Computed values

crystal & space group & system & functional & remark & result & lab value \\
\hline
TaW2N3 & #190 & - & MACE-MPA-0 (machine-learned potential) & - & bulk modulus B 440 GPa & - \\
WAu & #221 & - & SevenNet-l3i5 (machine-learned potential) & - & volume 17 Å3/atom & - \\
LiAg3O2 & #72 & - & DFT-PBEsol & - & unit cell dimension a 5.920 angstrom; lattice parameter b 9.801 angstrom; length of lattice vector c 5.638 angstrom; density 7.361 g/cm³; average distance from each atom to its closest neighbor 2.056 angstrom; minimum first-shell coordination distance d_min of Ag 2.103 angstrom & a = 5.974, b = 9.945, c = 5.694 Å (diffraction, on the paper's own axes), density 7.04 g/cm³ \\
Ti7Pt15Ni6 & P-3m1 & - & DFT-PBE & - & enthalpy of formation -0.8 eV atom⁻¹ & - \\
LuTaO4 & P-4m2 & - & DFT-PBE & - & enthalpy of formation -3.1 eV atom⁻¹ & - \\
YAlO3 & R-3c & +1% biaxial strain in the (0001) plane & DFT-PBE & - & total energy per atom referenced to zero strain 3.007 meV atom⁻¹; mean biaxial stress (tension positive) 4.598 GPa & - \\
Al3NSb2 & #156 & - & MACE-MPA-0 (machine-learned potential) & doubtful: it relaxed to a cell whose proportions differ from the given one's by over 8% & enthalpy of formation -0.1 eV atom⁻¹ & - \\
ordered Sn0.5Si0.5O2 & #65 & - & rigid-ion Morse (force field) & - & volume 10 Å3/atom & - \\
Ir7Ni & #12 & -1.2% (100) biaxial strain & DFT-PBEsol & - & D(E) averaged from about 0.2 eV below to about 0.2 eV above EF 1.059 states/eV per atom; total energy per atom referenced to zero strain 10.30 meV atom⁻¹; mean biaxial stress (tension positive) -10.35 GPa & - \\
MgNiO2 & #166 & - & DFT (LDA) & - & magnetization M 0.5 μB/atom & - \\
Ba2LaNbO6 & #225 & - & DFT-PBE & - & Voigt–Reuss–Hill shear modulus 44.14 GPa; E_VRH 118.2 GPa; elastic stiffness c11 237.4 GPa; elastic stiffness c12 65.28 GPa; elastic stiffness c44 27.25 GPa & - \\
Co3Ag3Sn2 & #160 & AFM, alternating (10-10) planes & DFT-PBE & - & density 9.397 g/cm³; average distance from each atom to its closest neighbor 2.620 angstrom & - \\
ordered Ta0.5Nb0.5P & #174 & - & DFT-PBEsol & - & D(E) averaged from about 0.4 eV below to about 0.4 eV above EF 0.398 states/eV per atom & - \\
CdHg3Se4 & P-43m & -1.5% biaxial strain in the (001) plane & Stillinger-Weber (force field) & - & volume 28 Å3/atom & - \\
La5Pb3Br & P63/mcm & - & PET-OMat-S (machine-learned potential) & - & elastic stiffness c44 24.91 GPa; Voigt-Reuss-Hill Poisson ratio ν_VRH 0.270; longitudinal wave velocity of the polycrystalline aggregate 3.200 km/s; speed of sound (shear waves, polycrystal) 1.797 km/s; θD from elastic constants 186.3 K & - \\
PbSiCSn & #25 & - & DFT-PBEsol & - & D(E) averaged from about 0.2 eV below to about 0.2 eV above EF 0.296 states/eV per atom & - \\
ZrWO5 & #38 & - & SevenNet-0 (machine-learned potential) & - & volume 15 Å3/atom & - \\
ordered Sn0.5Ge0.5O2 & #65 & +0.8% strain applied along the [100] axis & DFT-PBE & without LO-TO splitting & highest optical phonon frequency at Γ 738 cm^-1 & - \\
GeSiO4 & Fmmm & - & HSE06@PBE & - & theoretical minimum direct band gap 6.100 eV & - \\
Ba2TiPbO6 & #123 & under 10 GPa pressure & DFT-r2SCAN & - & volume 13 Å3/atom & - \\
MgHg2Te3 & #119 & -0.8% strain applied along the [110] axis & DFT-PBEsol & - & mean strain normal to the load axis 0.332 % & - \\
NiCuAl2 & R3m & - & DFT-PBE & - & volume 14 Å3/atom & - \\
3R-MoS2 & R3m & -1.5% biaxial strain in the (0001) plane & PBE+D3(BJ) & - & total energy per atom referenced to zero strain 7.365 meV atom⁻¹; mean biaxial stress (tension positive) -4.472 GPa & - \\
1T-GeS2 & #164 & - & PBE+D3(BJ) & - & theoretical minimum direct band gap 1.220 eV & - \\